PBE gives tetragonal Cu₂AlGaS₄ in I4̄ (remark: doubtful) a static dielectric constant κ of 9.9. When MgZn2O3 (alloy, P63mc) is measured, the band gap is 3.99 eV (film, optical transmission). vdW-DF2 predicts that orthorhombic MgZn₂O₃ in Imm2 (under uniaxial strain of +2.4% in the [001] direction, other dimensions fixed) has a calculated VBM–CBM gap of 1.50 eV. PBEsol gives hexagonal InGaAl₂N₄ in P6̄m2 an electron effective mass of 0.17 m₀. r2SCAN predicts that orthorhombic Pb₃ZrTi₂O₉ in Pmm2 ((010) biaxial strain, ε = +1%) has an atomic volume of 13.7 Å3/atom. In the lab, BaSrTi2O6 (alloy, Pm-3m) shows a smallest direct gap of 3.96 eV (film, optical transmittance). PBE0 gives cubic BaSrTi₂O₆ in Fm3̄m ((001) biaxial strain, ε = +1.5%) a calculated smallest direct gap of 3.853 eV. WC predicts that monoclinic W₂Mo₅ in C2/m (under uniaxial strain of -0.5% in the [001] direction) has a DOS within ~0.2 eV of EF of 0.570 states/eV per atom, a total energy per atom referenced to zero strain of 0.410 meV atom⁻¹ and a uniaxial stress (tension positive) of -1.712 GPa. PBEsol predicts that monoclinic GeSi₃ in P2/m ((100) biaxial strain, ε = -1.6%) has a total energy per atom referenced to zero strain of 6.783 meV atom⁻¹ and an average in-plane stress (σxx + σyy)/2 (tensile > 0) of -3.418 GPa. revPBE predicts that cubic Ni₂ZnC in Fm3̄m has an atomic volume of 10.4 Å3/atom. PBE+U gives orthorhombic Li₂Ni₂SnO₆ in Cmce an atomic volume of 10.8 Å3/atom. MEAM (force field) gives orthorhombic MnFeNi₂ in Pmmm ((001) biaxial strain, ε = +1.6%) (remark: not the ground state) an atomic volume of 11.8 Å3/atom. PBEsol gives Ga3AlAs4 in Cm (+1% biaxial strain in the (001) plane, other dimensions held) (remark: without LO-TO splitting) an ω_max(Γ) of 348 cm^-1. rev-vdW-DF2 gives GaBN2 in Pmm2 (remark: doubtful) a hole effective mass (harmonic mean over directions) of 0.680 m₀. GW (G0W0@PBEsol) predicts that Al5InN6 in P-3m1 (+5.4% shear strain between [1-100] and [0001]) has a calculated smallest direct gap of 4.757 eV. r2SCAN+rVV10 predicts that NaCuCl2 in R-3m has an electron effective mass of 0.35 m₀. As measured, unstrained Sn3SSe5 (alloy, P-3m1) has an optical gap of 1.41 eV (300 K, piezoreflectance). LAK predicts that rhombohedral Sn₃SSe₅ in R3 ((0001) biaxial strain, ε = +0.75%) has a calculated VBM–CBM gap of 0.95 eV. PET-MAD-S 1.6 (machine-learned potential) gives tetragonal Cs₃K₂Cl₅ in P4/mmm a bulk elastic modulus of 19 GPa. HSE06@PBE gives trigonal Mo₂SeTe₃ in P3m1 a calculated VBM–CBM gap of 1.02 eV. LDA gives Pt2Mo-type VNi₂ a DOS within ~0.2 eV of EF of 0.817 states/eV per atom and a mean Fermi velocity ⟨vF⟩ of 3.664 10⁵ m/s. r2SCAN predicts that tetragonal Ba₄ScSbTa₂O₁₂ in P4/mmm (under uniaxial strain of +2% in the [110] direction, other dimensions fixed) has a DOS within ~0.4 eV of EF of 0.122 states/eV per atom. PBEsol predicts that LaPrCl6 in P-6 has an atomic volume of 25.2 Å3/atom. r2SCAN predicts that Hg3Sb in Pmmm has an atomic volume of 26.2 Å3/atom. GW (G0W0@PBE) predicts that tetragonal Pb₂ZrTiO₆ in P4mm has a calculated VBM–CBM gap of 3.56 eV. PBEsol predicts that rhombohedral MgCdS₂ in R3̄m ((0001) biaxial strain, ε = +0.75%) has an electron effective mass of 0.28 m₀. PBEsol gives hexagonal TiZrN₂ in P6̄m2 a formation energy per atom of -1.80 eV/atom. RPBE+D3 predicts that Ba3O2Te in I4/mmm (remark: doubtful: it includes the strain energy of another functional's geometry) has a formation energy per atom of -1.85 eV/atom. PET-OMat-S (machine-learned potential) predicts that rhombohedral CdMnS₂ in R3m (remark: not the ground state) has an atomic volume of 24.1 Å3/atom. Experimentally, unstrained RuSi0.5Ge0.5 (alloy, P213) has a band gap of 0.2 eV (electrical transport). r2SCAN predicts that Ru2GeSi in P21 (on the lattice of Ni2GeSi) (remark: doubtful: the gap is so narrow that the bands may be crossed or inverted) has a calculated smallest direct gap of 0.256 eV. r2SCAN gives hexagonal Ba₃P in P6₃/mcm an atomic volume of 59.0 Å3/atom. PET-OMat-S (machine-learned potential) gives cubic NiCu in Pm3̄m (remark: without LO-TO splitting) an ω_max(Γ) of 265 cm^-1. PBE predicts that monoclinic Tb₂Fe₁₇C in C2/m has an a of 9.596 Å, a length of lattice vector b of 8.593 Å, a cell length c of 6.406 Å and a β (conventional cell) of 98.80 degrees. HSE06 gives trigonal Ge₃S₅Se in P3m1 (with the lattice vectors of Sn₃S₅Se) (remark: doubtful: the step to a band edge, which was taken from another method's bands, may not hold here) a calculated smallest direct gap of 0.954 eV. PBEsol gives TaVMoO8 in Cm (-2.25% biaxial strain in the (010) plane) a total energy per atom referenced to zero strain of 15.57 meV atom⁻¹ and an average in-plane stress (σxx + σyy)/2 (tensile > 0) of -8.333 GPa.